orthorhombic Cs2SnTe4 (cesium tin telluride) in Pnma, no. 62 / r²SCAN+rVV10 / bulk modulus: 16 GPa
rhombohedral Ac4La3Po8 in R-3m, no. 166 / r²SCAN+rVV10 / bulk modulus: 44 GPa
Re8CuSi5 in P4/mmm / r²SCAN / bulk modulus: 304 GPa
calcite-type ScBO3 in R-3c / r²SCAN+rVV10 / bulk modulus: 180 GPa [expt.: bulk modulus 166 GPa (synchrotron powder XRD in a diamond anvil cell at room temperature)]